First-principles data

According to PBEsol+U, a sheet of Ge1 Rh1 Sn1 Te6 V1 (under an in-plane biaxial strain of +2.4%) has a net magnetic moment of 0.20 μB/atom. According to PBE, CaMg2Sb2 [P-3m1] (on the lattice of CaMg2Bi2) has a mean distance to the nearest neighbour of 3.008 Å and a mean distance from the Sb site to its 7 nearest neighbours of 3.115 Å. At the LDA level, Co1 O3 Sb1 [P4mm, no. 99] shows a calculated band gap of 0.44 eV. According to r²SCAN, NbW2Mo3 [C2/m] (-0.8% biaxial strain in the (010) plane) has a volume of 16.0 Å³/atom. According to rigid-ion Morse (force field), O9 Sr3 Ti2 Zr1 [P4/mmm, no. 123] has a bulk modulus of 173 GPa. According to PBE, BaSrTi2O6 [P4/mmm] (+1.5% biaxial strain in the (100) plane) has a mean electron effective mass of 0.57 m_e. According to PBEsol, Al1 As3 In5 P3 [P3m1, no. 156] has a mean electron effective mass of 0.03 m_e. At the PBEsol level, In4Al2N5P [Cm] shows a density of states within about 0.4 eV of the Fermi level of 0.061 states/eV per atom. According to LDA, SrTi2HfO6 [R32] has a net magnetic moment of 0.04 μB/atom. According to LDA, Sn3PbSe2Te2 [I4/mmm] (-1.5% biaxial strain in the (001) plane) has a volume of 27.5 Å³/atom. According to PBEsol, ordered Ta0.25Nb0.75N [Pmm2, no. 25] has a lattice constant a of 2.955 Å, a lattice constant b of 5.518 Å, a lattice constant c of 5.118 Å, a density of 10.26 g/cm³, a mean distance to the nearest neighbour of 2.189 Å and a shortest distance from Nb to its first shell of neighbours of 2.190 Å. According to r²SCAN, Ag1 Au2 Hf1 Zr5 [Fmm2, no. 42] ((001) plane strained biaxially by +1.5%) has a volume of 21.2 Å³/atom. At the PBEsol level, La2 O6 Pb1 Zr1 [P21/c, no. 14] shows a mean electron effective mass of 0.71 m_e. At the rev-vdW-DF2 level, Hf1 S2 Se2 Sn1 [P3m1, no. 156] shows a formation energy of -0.93 eV/atom. At the PBEsol level, GaB2N2As [P3m1] shows a density of 5.196 g/cm³, a mean distance to the nearest neighbour of 1.775 Å, a lattice constant a of 3.077 Å, a lattice constant c of 7.572 Å and a mean distance from the As site to its 4 nearest neighbours of 1.988 Å. According to GFN1-xTB (tight binding), SiGe [Imm2] (+2% biaxial strain in the (001) plane) (remark: without LO-TO splitting) has a highest zone-center phonon frequency of 409 cm-1. Measurements on Si0.5Ge0.5 (diamond-type random alloy, Fd-3m) find a highest zone-centre phonon of 490 cm⁻¹ (film, 300 K, Raman scattering).